PBEsol gives a Fe-on-Co substitution (site 3 of 3) in orthorhombic Co₃NiB₂ (Cmmm, no. 65) (1 in 18) a substitution energy of -0.19 eV.
PET-OMat-S (machine-learned potential) gives monoclinic Fe₃NiSb₇As (Pm, no. 6) a volume of 20.1 Å³ per atom.
HSE06 predicts that a Pb-on-In substitution in indium nitride (25% Pb) (remark: doubtful) has a net spin moment of the cell of 0.120 μB and a largest spin moment on one atom of 0.042 μB.
PBEsol gives a N-on-B substitution (site 2 of 4) in rhombohedral WMoB₄ (R3m, no. 160) (1 in 16) (remark: doubtful: it includes the strain energy of another functional's geometry) a substitution energy of 2.11 eV.
SCAN predicts that monoclinic Y₂LuScTa₄O₁₆ (C2, no. 5) (remark: doubtful: it includes the strain energy of another functional's geometry) has an energy of formation of -3.55 eV per atom.
HSE06@PBE predicts that tetragonal bismuth oxyselenide (I4/mmm, no. 139) has a calculated band gap of 1.19 eV.
PW91 gives the (001) surface of hübnerite (manganese tungstate) (10.0 Å film) (remark: doubtful: it includes the strain energy of another functional's geometry) a surface energy of 0.85 J/m².
PET-OMat-S (machine-learned potential) gives trigonal CrPtTe₄ (P3̄m1, no. 164) a bulk modulus of 40 GPa.
PBEsol gives the (112̄0) surface of trigonal GeSiCSn (P3m1, no. 156) (7.4 Å film) a mean distance to the nearest neighbour of 2.050 Å, a distance between the film's outermost nuclei of 6.898 Å and a shortest distance between two atoms of 1.780 Å.
In experiments on GaSb (F-43m), the work function is 4 eV (single crystal, (100) face, p-type). PBEsol gives the (100) surface of tetragonal gallium antimonide (I4̄m2, no. 119) (13.6 Å film) a work function of 4.35 eV.
PBEsol gives rhombohedral Li₄PtPdGa₂ (R3m, no. 160) a density of states within about 0.4 eV of the Fermi level of 0.327 states/eV per atom.
PBEsol+D3 predicts that monoclinic Ge₃SnSi₂N₈ (Pm, no. 6) has a mean electron mass of 0.32 electron masses.
PBE gives a neutral vacant Te site (site 2 of 3) in a sheet of Hf₃SSe₂Te₃ (27-atom cell) (remark: doubtful) a density of states within about 0.4 eV of the Fermi level of 0.340 states/eV per atom.
PBEsol predicts that the (110) surface of antifluorite Li2S (Fm-3m) (4.0 Å film) has an ionization potential of 5.20 eV.
r²SCAN+D3(BJ) predicts that rhombohedral Na₂Li₂TaNb₃O₁₂ (R3, no. 146) has a volume of 11.2 Å³ per atom.
PBEsol predicts that MnFeNi (P3m1) has a lattice constant a of 2.427 Å, a lattice constant c of 5.983 Å, a density of 9.220 g/cm³, a mean distance to the nearest neighbour of 2.369 Å and a shortest distance between two atoms of 2.340 Å.
PBEsol gives the (110) surface of InLiO (P4/mmm) (4.3 Å film) (remark: doubtful: it includes the strain energy of another functional's geometry) a surface energy of 0.59 J/m².
PBE predicts that cubic Rb₂KScH₆ (Fm3̄m, no. 225) has a lowest optical phonon at the zone centre (negative if imaginary) of -103.1 cm⁻¹, a mean electronic relative permittivity of 3.013, a long-wavelength refractive index (mean over directions) of 1.736 and a birefringence (extraordinary less ordinary index) of 0.000.
PBEsol predicts that a neutral vacant Hf site (site 2 of 2) in hexagonal Hf₂ZrW₃N₆ (P6̄, no. 174) (36-atom cell, from the pure elements) has a defect formation energy of 4.72 eV.
MACE-MPA-0 (machine-learned potential) gives the (010) surface of orthorhombic PdNiSi₂ (Pmc2₁, no. 26) (5.9 Å film) a surface energy of 1.70 J/m².
PBE predicts that a 2D slab of HfPtS₂Te₂ (remark: doubtful) has a work function of 4.46 eV.
PBE+D3(BJ) predicts that monoclinic Hf₂SSe₂Te (Cm, no. 8) (remark: doubtful) has a density of states within about 0.2 eV of the Fermi level of 0.091 states/eV per atom.
PBE predicts that a neutral vacant Al site (site 1 of 2) in trigonal InAlP₂ (P3m1, no. 156) (32-atom cell) (remark: doubtful: the moment doesn't fit the electron count, so bands are partly filled on this k-mesh) has a net spin moment of the cell of 1.536 μB and a largest spin moment on one atom of 0.193 μB.
LDA predicts that SnGeS2Se2 (Pm) (remark: doubtful: it includes the strain energy of another functional's geometry) has an energy of formation of -0.30 eV per atom.
HSE06 predicts that the (110) surface of ScInN2 (P4/mmm) (6.8 Å film) has a calculated smallest direct gap of 1.339 eV.
PBEsol predicts that the (100) surface of Cs2InAlBr4Cl2 (I4/mmm) (7.9 Å film) (remark: doubtful: the cells may differ in a second way, such as a distortion that only some of them made, so their differences needn't come from the stated change) has an ionization potential of 5.80 eV.
rVV10 gives monoclinic In₂GaSc₂AlN₆ (Cm, no. 8) a mean electron mass of 0.20 electron masses.
PBE+D3 gives hexagonal potassium phosphide (P6₃/mmc, no. 194) (remark: doubtful: it includes the strain energy of another functional's geometry) an energy of formation of -0.25 eV per atom.
PBE gives a neutral B interstitial in δ-AuSn (P63/mmc) (32-atom cell, Au-rich) a defect formation energy of 2.66 eV.
MS2 gives the (112̄0) surface of trigonal MgCdSSe (P3m1, no. 156) (8.3 Å film) an electron affinity of 3.65 eV.
HSE06 predicts that the (100) surface of ZrHfSe4 (I-4m2) (10.5 Å film) has a calculated smallest direct gap of 1.482 eV.
Experiment gives bulk LiBO2 (P21/c) an optical gap of 7.56 eV (vacuum-UV transmission cutoff). PW91 gives the (110) surface of gamma-lithium metaborate (4.5 Å film) a calculated band gap of 5.01 eV.